Calculated properties

| crystal | symmetry | case | functional | remark | result | experiment |
|---|---|---|---|---|---|---|
| Al2 Au6 Cu1 | Fmmm, no. 69 | (010) slab, 11.2 Å thin film | HSEsol | doubtful: it includes the strain energy of another functional's geometry | surface energy 0.92 J/m2 | - |
| S1 Sb1 Si1 Te2 | P1, no. 1 | - | HSEsol | doubtful: it includes the strain energy of another functional's geometry | energy of mixing from SiSbTe3 and SiSbS3 in the R-3 structure 11.79 meV/atom | - |
| Ti2Os3RuSi2 | Pn-3m | - | PET-OMAD-S (machine-learned potential) | - | bulk modulus 262 GPa | - |
| PdNiF2 | R-3m | (11-20) surface, 7.1 Å film | BLYP | - | computed band gap 0.00 eV | - |
| Ca1 In1 La1 Zn1 | F-43m, no. 216 | (110) slab, 5.3 Å thin film | LDA | - | work function 3.23 eV | - |
| Hf1 Pd4 Pt3 | Immm, no. 71 | (010) slab, 4.0 Å thin film | SevenNet-l3i5 (machine-learned potential) | - | surface energy 1.69 J/m2 | - |
| β-CsBiS2 | P21/c, no. 14 | neutral Cs vacancy (VCs), 32-atom simulation cell | AM05 | doubtful: the moment doesn't fit the electron count, so bands are partly filled on this k-mesh | computed widest gap near the Fermi level 1.266 eV; computed gap between filled and empty levels 0.000 eV | undoped CsBiS2 (β, CsSbS2 type, P21/c): band gap = 1.43 eV |
| Ta2VC2Si | I4mm | neutral Si-on-Ta antisite (5-fold site), 30-atom cell, from the pure elements | AM05 | doubtful: it includes the strain energy of another functional's geometry | formation energy 3.35 eV | - |
| Ca2 N2 Ni1 | I4/mmm, no. 139 | - | EV93 | - | largest spin moment on one atom 1.026 μB | - |
| Cu2 Ge1 S1 Se2 | Cmc21, no. 36 | - | HSE06 | - | volume 20.7 Å³/atom | - |
| Rh7 Ru5 | P2/m, no. 10 | Pd substitutional on Rh (PdRh) (next to 5 Rh and 7 Ru), 1 of 14 replaced | HSE06 | - | density of states within about 0.4 eV of the Fermi level 0.735 states/eV per atom | - |
| gallium trifluoride (GaF3) | - | (10-10) slab, approx. thickness 7 Å, Br instead of the outermost F | LDA | - | electron affinity 4.41 eV | - |
| Li3BaTa4O12 | Im-3 | - | LDA | doubtful: the average over energy may be far from the value at the Fermi level itself, and can even change the other way | density of states within about 0.4 eV of the Fermi level 0.137 states/eV per atom | - |
| Te1 Ti2 | C2/m, no. 12 | (001) slab, 9.4 Å thin film | r²SCAN | - | work function 3.72 eV | - |
| Bi3 Ge1 Pd4 Sr2 | P-4m2, no. 115 | neutral Sr vacancy (VSr), vs. pure elements, 30 atoms/cell | r²SCAN | - | formation energy 3.47 eV | - |
| In4 S1 Se3 | Pm, no. 6 | neutral native In interstitial (In_i), 32-atom simulation cell | LDA | - | computed widest gap near the Fermi level 0.526 eV; computed gap between filled and empty levels 0.000 eV | - |
| In1 N2 Ti3 | P63/mmc, no. 194 | - | HSE06 | - | density of states within about 0.4 eV of the Fermi level 0.420 states/eV per atom | - |
| Hf2 Rh3 Ta1 Zn6 | Cmm2, no. 35 | - | PET-MAD-S 1.6 (machine-learned potential) | - | transverse speed of sound in a polycrystal 1.780 km/s; elastic Debye temperature 240.4 K | - |
| Hf1 Mg1 Rh4 Zn2 | P4/mmm, no. 123 | neutral Hf antisite on the Rh site (HfRh), 32-atom simulation cell | vdW-DF3-opt1 | - | density of states within about 0.4 eV of the Fermi level 0.343 states/eV per atom | - |
| Si4Se3S | C2 | - | r2SCAN+rVV10 | - | formation energy -0.33 eV/atom | - |
| K3BAs2 | C2/c | (110) surface, 12.6 Å film | HSE06 | - | mean distance to the nearest neighbour 2.517 Å; distance between the film's outermost nuclei 10.98 Å; shortest distance between two atoms 1.861 Å | - |
| Cs7 Na1 Te8 | Cm, no. 8 | - | PBEsol | - | formation energy -0.83 eV/atom | - |
| Bi4Si3O12 | I-43d | Pd substituting for Si, 1 in 6 | HSE06 | - | computed widest gap near the Fermi level 1.581 eV; computed gap between filled and empty levels 1.508 eV; net spin moment of the cell 2 μB; largest spin moment on one atom 0.736 μB | undoped Bi4Si3O12 (I-43d): optical gap = 4.35 eV (single crystal, transmission cut-off wavelength) |
| ilmenite cadmium metastannate | - | - | r²SCAN | - | volume 13.1 Å³/atom | - |